Computed values

tetragonal zirconium silicon sulfide [P4/nmm, tetragonal], biaxial ε_∥ = -2.4%, (001) plane by DFT-PBE → computed band gap 0.0 eV [measured: unstrained ZrSiS (tetragonal layered, P4/nmm): band gap = 0 eV (metallic, no gap)]
orthorhombic ordered W0.5Mo0.5 [Ama2, orthorhombic] by DFT-PBE → volume 16 Å³ per atom
In2PAs [Cm] by DFT-PBE → mean distance from the In site to its 4 nearest neighbours 2.630 Å
monoclinic KLaCrO3 [C2, monoclinic] by DFT-r2SCAN → computed band gap 0.9 eV
monoclinic ordered CdSe0.5Te0.5 [Cm, monoclinic] by PET-OMat-S (machine-learned potential) → volume 27 Å³ per atom
monoclinic Ta5Pt3Si8 [Pm, monoclinic] by PET-OMAD-S (machine-learned potential) → volume 15 Å³ per atom
monoclinic ordered Hf0.25Ti0.75Si [Pm, monoclinic], +1.5% biaxial (001) strain at constant perpendicular cell length by PET-OMAD-S (machine-learned potential) → energy relative to the unstrained cell 7.279 meV/atom, mean in-plane stress, positive in tension 4.976 GPa
orthorhombic Ag3Cu3Sn2 [Pmm2, orthorhombic] by DFT-PBEsol → volume 16 Å³ per atom
monoclinic Sn3Si4C5Ge2 [Cm, monoclinic] by MACE-MPA-0 (machine-learned potential) → energy of formation 0.3 eV per atom
orthorhombic CrCoF2Cl2 [Cmmm, orthorhombic] by MACE-MPA-0 (machine-learned potential) → volume 16 Å³ per atom
tetragonal TiNbN2 [P4/mmm, tetragonal] by SevenNet-0 (machine-learned potential) → energy of formation -1.4 eV per atom
monoclinic Pd2PSb2Cl [P21, monoclinic] by DFT-r2SCAN → volume 21 Å³ per atom
orthorhombic zinc metasilicate [Ibam, orthorhombic], +2% biaxial (100) strain at constant perpendicular cell length by PBE0@PBE → computed band gap 6.0 eV
TaNb3As2P2 [Cm], +2% biaxial strain in the (001) plane, other dimensions held by PET-OMat-S (machine-learned potential) → energy relative to the unstrained cell 16.05 meV/atom, mean in-plane stress, positive in tension 7.177 GPa
15R-SiC [R3m], +2.4% biaxial strain in the (0001) plane, other dimensions held by GFN1-xTB (tight binding) → mean electron mass 0.57 electron masses [measured: unstrained SiC (15R, R3m): electron mass = 1 m_e]
carbon, freestanding sheet, ε_biax = +1% in plane by DFT-PBE (remark: doubtful: it includes the strain energy of another functional's geometry) → energy relative to the unstrained cell 0.940 meV/atom
SnSi7 [P3m1], +2% biaxial strain in the (0001) plane, other dimensions held by PET-MAD-S 1.6 (machine-learned potential) → energy relative to the unstrained cell 10.31 meV/atom, mean in-plane stress, positive in tension 3.607 GPa
In3AlP2As2 [Pmm2], -1.5% biaxial strain in the (001) plane by HSE06@PBE → computed band gap 1.0 eV
NbWSi4 [Amm2] by PET-OMat-S (machine-learned potential) → volume 14 Å³ per atom
rhombohedral ordered Sn1.5Ge1.5N4 [R-3m, rhombohedral], biaxial ε_∥ = +2.25%, (0001) plane by DFT-PBEsol → energy relative to the unstrained cell 15.69 meV/atom, mean in-plane stress, positive in tension 9.498 GPa
wurtzite SiGe [P63mc] by DFT-PBE → lowest optical phonon at the zone centre (negative if imaginary) 72.33 cm⁻¹
ZrTa2C3 [C2/m], +1.5% biaxial strain in the (001) plane by revPBE → density of states within about 0.4 eV of the Fermi level 0.296 states/eV per atom
orthorhombic ordered Sn0.25Ge0.75O2 [Cmmm, orthorhombic], +1.2% axial strain in the [010] direction by PET-OMat-S (machine-learned potential) → volume 11 Å³ per atom
anatase TiO2 [I41/amd], +1% uniaxial strain along [110] by GFN1-xTB (tight binding) → lowest optical phonon at the zone centre (negative if imaginary) -55.55 cm⁻¹
rhombohedral InAl4P2As3 [R3m, rhombohedral], +2% axial strain in the [0001] direction by DFT-PBEsol → mean electron mass 0.33 electron masses
vacancy-ordered double perovskite cesium tin(IV) iodide, -1% axial strain in the [001] direction by DFT (LDA) → volume 40 Å³ per atom [measured: unstrained Cs2SnI6 (Fm-3m): volume = 43.67 Å³/atom (293 K, diffraction)]
LiSi [Immm] by DFT-PBEsol → volume 18 Å³ per atom [measured: LiSi (I41/a): volume = 15.70 Å³/atom (293 K, diffraction)]
Ru2Cu [Fm-3m], on the lattice of Al2Cu by DFT-r2SCAN → density of states within about 0.2 eV of the Fermi level 1.673 states/eV per atom, mean Fermi velocity 3.299 10⁵ m/s
chalcopyrite zinc germanium arsenide by SevenNet-l3i5 (machine-learned potential) → volume 24 Å³ per atom [measured: volume = 22.40 Å³/atom (diffraction)]
hexagonal GaVC2 [P63mc, hexagonal] by RPBE → lowest optical phonon at the zone centre (negative if imaginary) 78.58 cm⁻¹
monoclinic manganese phosphorus trisulfide [C2/m, monoclinic], biaxial ε_∥ = +1.6%, (001) plane by rev-vdW-DF2 → largest spin moment on one atom 4.184 μB, energy relative to the unstrained cell 3.827 meV/atom, mean in-plane stress, positive in tension 2.002 GPa [measured: unstrained MnPS3 (C2/m): ordered moment = 4.43 μB (for Mn, by neutron diffraction)]
rhombohedral Sb2Al3P2As3 [R3m, rhombohedral] by MACE-MPA-0 (machine-learned potential) (remark: without LO-TO splitting) → top optical phonon 361 cm⁻¹